We ran DFT (r2SCAN) on a neutral Pd vacancy in Na2PdH4 (space group I4/mmm) (28-atom cell) and found that its mean outward relaxation of the nearest neighbours around the defect is -0.611 Å and its largest host-atom relaxation distance is 2.242 Å.
When the (110) surface of Ni2GaSi (space group P4/mmm) (7.9 Å film) is calculated with hybrid DFT (HSE06) (remark: doubtful: it includes the strain energy of another functional's geometry), the surface energy per unit area is 1.18 J m-2.
When HoAu2 (I4/mmm) is measured, the ordered moment is 6.4 μB (for Ho, neutron powder diffraction). When HoAu2 (space group No. 139) is calculated with PBEsol+U, the maximum site-projected spin moment is 3.965 μB.
We ran DFT (LDA) on the (100) face of YFeF6 (space group No. 12) (t_film = 5.2 Å) and found that its E_vac − E_CBM is 7.34 eV.
When Ag2CdSnTe2SSe (space group P1) is calculated with DFT (PBEsol), the excess enthalpy over a mechanical mixture of Cm Ag2CdSnS3Se and Cm Ag2CdSnTe3Se is 5.757 meV/atom.
We ran DD-RSH-CAM on a neutral Al antisite on the In site (site 1 of 3) in Sc4In3AlN8 (space group No. 6) (simulation box of 32 atoms) and found that its calculated width of the largest electronic gap close to EF is 2.565 eV and its calculated gap between the highest occupied and lowest unoccupied levels is 2.565 eV.
When KFeO2 (Pbca) is measured, the ordered moment is 3.91 μB (for Fe). When KFeO2 (space group No. 122) is calculated with r2SCAN+rVV10, the maximum site-projected spin moment is 3.637 μB.
We ran DFT (r2SCAN) on a neutral As vacancy in Ga3AlP2As2 (space group No. 42) (32-atom supercell, referenced to the pure elements) and found that its ΔEf is 3.76 eV.
When the (010) face of In6Ga2Bi (space group No. 12) (t_film = 9.4 Å) is calculated with OFR2, the E_vac − EF is 3.94 eV.
When the (10-10) face of Y3Sb2Te (space group No. 164) (t_film = 11.2 Å) is calculated with DFT (PBEsol), the density of states within about 0.2 eV of the Fermi energy is 0.713 states/eV per atom.
When a Bi atom occupying a Zn lattice site (site 2 of 6) in CdZn6S7 (space group No. 160) (1 out of 18) is calculated with SevenNet-l3i5 (machine-learned potential), the substitution energy is 2.02 eV.
We ran MACE-MPA-0 (machine-learned potential) on a neutral Si vacancy in SrZn2AlSi (space group No. 107) (25-atom supercell, referenced to the pure elements) and found that its ΔEf is 1.46 eV.
We ran DFT (PBEsol) on a neutral Sc vacancy in Sc2NbB6 (space group No. 191) (simulation box of 27 atoms) and found that its density of states within about 0.4 eV of the Fermi energy is 0.204 states/eV per atom.
Experimentally, LiI (Fm-3m) has an ionisation energy of 7.3 eV (photoemission threshold). We ran hybrid DFT (HSE06) on the (110) face of rock-salt LiI (t_film = 4.2 Å) and found that its ionization potential is 6.74 eV.
We ran PBEsol+DMFT on a Cr atom occupying a Mn lattice site in Mn2Pd4SnSb (space group No. 166) (1 out of 8) and found that its maximum long-time d-shell magnetic moment in the paramagnetic phase is 4.458 μB and its maximum instantaneous local moment of a d shell is 4.526 μB.
We ran DFT (LDA) on a P atom occupying a N lattice site in TiTaN (space group No. 156) (1 out of 9) (remark: doubtful: it includes the strain energy of another functional's geometry) and found that its substitution energy is 4.26 eV.